formula & symmetry & system & method & remark & result & experiment \\
\hline
In₄Al₂N₃P₃ & Cm & sheared by +4.5% between the [010] and [100] axes & PET-OMat-S (machine-learned potential) & - & E_strain 4.629 meV per atom; shear stress 1.712 GPa & - \\
PbAl4 & R-3m & - & PET-OMat-S (machine-learned potential) & without LO-TO splitting & top zone-centre optical mode 316 cm^-1 & - \\
nevskite (bismuth monoselenide) & P-3m1 & ε_biax = -2.4% in the (0001) plane & PBE+D3(BJ) & - & mean atomic volume 28.5 Å³/atom & unstrained BiSe (Fm-3m): volume 26.87 Å³/atom (diffraction) \\
YIn₂GaN₄ & I4/mmm & - & DFT (PBEsol) & - & lattice parameter a 4.727 Å; length of lattice vector c 8.852 Å; ρ_calc 7.460 g/cm3; average nearest-neighbor distance ⟨dNN⟩ 2.159 Å & - \\